PBEsol predicts that O6Os2Rb β-pyrochlore ((001) plane strained biaxially by -1.5%) has a density of states within about 0.4 eV of the Fermi energy of 0.601 states/eV per atom, an elastic strain energy of 5.491 meV per atom and an average in-plane stress (tensile positive) of -3.837 GPa.
r²SCAN gives Ge7Ni7PtSi (space group Cm, No. 8) ((001) plane strained biaxially by -0.8%) a density of states within about 0.4 eV of the Fermi energy of 0.286 states/eV per atom, an elastic strain energy of 1.015 meV per atom and an average in-plane stress (tensile positive) of -1.624 GPa.
PBEsol predicts that Ti4Si3Ge (space group Pmmm) (-2% biaxial strain in the (010) plane) has a density of states within about 0.4 eV of the Fermi energy of 0.631 states/eV per atom and an average in-plane stress (tensile positive) of -4.752 GPa.
PBEsol gives zirconium tantalum fluoride (ZrTaF6) (space group Fm-3m, No. 225) a density of states within about 0.4 eV of the Fermi energy of 0.734 states/eV per atom.
PBEsol predicts that Au2S6TeV3 (space group P-62m, No. 189) (with the lattice vectors of Ag2V3S6Te) (remark: doubtful: the average over energy may be far from the value at the Fermi level itself, and can even change the other way) has a density of states within about 0.4 eV of the Fermi energy of 0.415 states/eV per atom.
r²SCAN gives Fe2AlO4 spinel (space group Fd-3m) a density of states within about 0.4 eV of the Fermi energy of 0.348 states/eV per atom, a spin polarization near the Fermi level of -100 % and a maximum local spin moment of 3.920 Bohr magnetons.
r²SCAN predicts that NiO6Sr2Te (space group P4/mbm, No. 127) has a density of states within about 0.4 eV of the Fermi energy of 0.148 states/eV per atom, a spin polarization near the Fermi level of -20.96 % and a maximum local spin moment of 1.212 Bohr magnetons.
Measurements on FePO4 (Pnma) find an ordered moment of 4.15 μB (for Fe, at 2 K, by neutron diffraction, on a powder). revTPSS predicts that FePO4 (space group Cmcm) has a density of states within about 0.4 eV of the Fermi energy of 0.147 states/eV per atom, a spin polarization near the Fermi level of -41.95 % and a maximum local spin moment of 4.078 Bohr magnetons.